According to HSE06, Zr$_{3}$Pt$_{2}$NiGe$_{3}$ in P3m1 ((11-20) plane strained biaxially by -1%) has a calculated direct band gap of 1.789 eV, a hole effective mass (harmonic mean over directions) of 0.429 mₑ, a ΔE vs. the undeformed cell of 3.373 meV atom⁻¹ and an average in-plane stress (tensile positive) of -2.965 GPa.

According to TM, C$_{10}$H$_{22}$Cl$_{4}$Se$_{2}$Sn in C2/c (2 GPa) has a calculated direct band gap of 3.173 eV.

At the HSE06 level, NaAg$_{2}$LaP$_{2}$ in P-3m1 shows a calculated direct band gap of 1.431 eV.

At the evGW@r2SCAN level, O3-NaScO$_{2}$ shows a calculated direct band gap of 7.974 eV.

According to r2SCAN+rVV10, W$_{4}$S$_{4}$Te$_{3}$Se in Cm has a calculated direct band gap of 0.232 eV.

According to RS-DDH, CsVCl6 in F-43m has a calculated direct band gap of 3.606 eV.

At the r2SCAN+D3(BJ) level, C$_{4}$H$_{5}$IN$_{2}$O in P-1 ((010) plane strained biaxially by -3%) shows a calculated direct band gap of 3.857 eV.

At the GW (G₀W₀@r2SCAN) level, SrLaGaO4 in I4mm (on the lattice of SrLaAlO4) shows a calculated direct band gap of 5.214 eV.

At the r2SCANh level, In7GaSe5S3 in P3m1 (at 1.5 GPa) shows a calculated direct band gap of 1.283 eV.

At the LDA level, HfS3 in P21/m (-1.5% uniaxial strain along [100]) shows a calculated direct band gap of 0.995 eV. When HfS3 (monoclinic ZrSe3-type, P21/m) is measured, the smallest direct gap is 2.3 eV (nanostructure, UV-vis-NIR absorption).

At the HSE06+D3 level, Sb$_{4}$As$_{2}$TeS$_{3}$ in Cm (+1.6% axial strain along [010] at fixed cross-section) shows a calculated direct band gap of 0.673 eV, a ΔE vs. the undeformed cell of 1.686 meV atom⁻¹ and a uniaxial tensile stress (negative in compression) of 1.386 GPa.

At the HSE06@PBE level, MgZnMo$_{2}$O$_{8}$ in P2 (shear strain of +1.5% between the [010] and [001] directions) shows a calculated direct band gap of 4.227 eV.

According to PBEsol, BeCd$_{4}$S$_{5}$ in R3m has a calculated direct band gap of 1.247 eV.

According to r2SCAN+D3(BJ), C3H3ClN2O3 in P21/m has a calculated direct band gap of 3.385 eV.

According to TM, C$_{6}$H$_{16}$ClN in P31c (0.5 GPa) has a calculated direct band gap of 6.041 eV.

At the vdW-DF level, PbSnTeSe in Pmm2 shows a calculated direct band gap of 0.171 eV.

According to B3PW91, Pb2Cd4Se3Te3 in Cm (at 3 GPa) has a calculated direct band gap of 2.083 eV.

According to PBEsol, InSiGe$_{2}$C$_{3}$N in Pm (fixed GaSiGe$_{2}$C$_{3}$N cell) has a calculated direct band gap of 2.782 eV.

According to DD-RSH-CAM, Mg2RuH6 in Fm-3m (remark: doubtful: the step to a band edge, which was taken from another method's bands, may not hold here) has a calculated direct band gap of 5.347 eV.

At the PBEsol0 level, MgZn$_{3}$S$_{3}$Te in P3m1 (shear strain of +6.75% between the [0001] and [1-100] directions) shows a calculated direct band gap of 1.911 eV.

According to evGW@r2SCAN, tetragonal KNbO$_{3}$ (shear strain of +5.4% between the [110] and [001] directions) has a calculated direct band gap of 5.224 eV.

According to GAM, Ag$_{4}$WO$_{5}$ in I4/m ((001) plane strained biaxially by -2%) has a calculated direct band gap of 0.345 eV.

According to LDA, CoI$_{3}$ in C2/m (-0.8% uniaxial strain parallel to [010]) has a calculated direct band gap of 0.550 eV.

At the LDA level, RbKCu$_{2}$H$_{4}$ in F-43m shows a calculated direct band gap of 2.302 eV.